- chalcopyrite MgSiP2 (space group I-42d, #122): DFT-HSE06 volume 21 Å³/atom; vs measured: volume 20.65 Å³/atom (diffraction)